First-principles data

tantalum oxide (Ta₂O₅) (#25), +1.6% uniaxial strain along [010] by GGA-PBE → cell volume per atom 12.9 Å³ per atom; vs experiment: unstrained Ta2O5 (Pmmm): volume = 12.73 Å³/atom (diffraction)
titanium molybdenum nitride (TiMo₃N₂) (#44) by GGA-PBEsol → cell volume per atom 11.7 Å³ per atom
rubidium aluminum hydride (RbAlH₄) (#119) by GGA-PBEsol → cell volume per atom 16.5 Å³ per atom
yttrium scandium indium nitride (YScInN₃) (#12), C2/m order with 71% unlike pairs by r²SCAN → cell volume per atom 13.0 Å³ per atom